Simulation summary

According to HSE06, CsNa$_{2}$O$_{8}$P$_{2}$Sc in P-3m1, No. 164 has a density of 3.555 g cm⁻³, an average nearest-neighbor distance of 1.798 angstrom, a lattice parameter a of 5.443 angstrom, a length of lattice vector c of 7.534 angstrom and an avg. NN distance at the Na site (7 neighbors) of 2.745 angstrom.

According to PBEsol, SrBiPO6 in P312 (on the lattice of BaBiPO6) (remark: without LO-TO splitting) has a top zone-centre optical mode of 662 1/cm.

At the HLE17 level, BaGeIr in P4/nmm, No. 129 shows a calculated bandgap of 0.00 eV.

According to PBEsol, AuPtRuV in Pmmm, No. 47 (-3% biaxial strain parallel to (100)) has a mean atomic volume of 14.0 Å³/atom.

According to SevenNet-0 (machine-learned potential), Al$_{3}$As$_{6}$Ga$_{4}$P in R3m, No. 160 (ε_[0001] = -3%, uniaxial) has a strain energy E$_{s}$ of 6.107 meV atom⁻¹ and a tension-positive uniaxial stress of -2.783 GPa.

According to PBEsol, lithium caesium sulphate (CsLiSO$_{4}$) in F-43m, No. 216 has a bulk modulus B$_{0}$ of 40 GPa.

At the HSE06+D3(BJ) level, alpha-Bi$_{2}$O$_{5}$Se in Aem2, No. 39 (+1.5% biaxial strain parallel to (001)) shows a calculated direct band gap of 4.239 eV.

At the PBEsol level, LiAgB2Se4 in I-4 shows a static dielectric constant ε$_{0}$ of 9.6.

According to r2SCAN, chalcopyrite silver aluminium diselenide in I-42d, No. 122 (ε_[001] = +1%, uniaxial) has a strain energy E$_{s}$ of 0.220 meV atom⁻¹ and a tension-positive uniaxial stress of 0.288 GPa.

According to PBEsol, Mn$_{2}$OsSi in Pmmm, No. 47 (+2.4% (100) biaxial strain, out-of-plane dimension fixed) (remark: doubtful) has a frequency of the lowest Γ-point optical mode (negative values denote imaginary frequencies) of 118.5 1/cm.

According to BLYP+D3, α-oxygen (pressure: 1.5 GPa) (remark: without LO-TO splitting) has a top zone-centre optical mode of 1478 1/cm.

According to LDA, AgSeTl in P4/nmm, No. 129 has a mean atomic volume of 23.1 Å³/atom. Experimentally, AgSeTl (Pnma) has a volume of 25.11 Å³/atom (diffraction).